- AuNCO in R3̄, at 4 GPa: DD-r2SCANH+SOC computed min. direct gap 3.359 eV
- zinc-blende aluminium nitride, under +1.12% shear between [110] and [001]: DFT-PBEsol computed min. direct gap 3.981 eV; vs lab value: AlN (F-43m): smallest direct gap 5.93 eV (film, spectroscopic ellipsometry)
- Se₂Cl in C2/m: M06-SX computed min. direct gap 2.304 eV
- cubic mercury(II) telluride in F4̄3m: CAM-B3LYP computed min. direct gap 2.120 eV; vs lab value: band gap 0.0 eV (zincblende, 298 K, zero-gap, direct)
- Ba₂La₂O₂S₃ in C2/m: DFT-HSE06 computed min. direct gap 3.251 eV
- Mg₅ZnO₆ in P6̄m2, at 8 GPa: DFT-HSE06 computed min. direct gap 4.911 eV
- zinc-blende cadmium monosulfide in F4̄3m, -1% strain applied along the [001] axis: HISS computed min. direct gap 2.545 eV; vs lab value: unstrained CdS (cubic, F-43m): band gap 2.5 eV (direct)
- Al3GaSb2Bi2 in Fmm2, -3% uniaxial strain along [010], other dimensions held: DFT-HSE06 computed min. direct gap 0.796 eV, ΔE vs. the undeformed cell 8.595 meV/atom, σ (uniaxial, tension positive) -3.075 GPa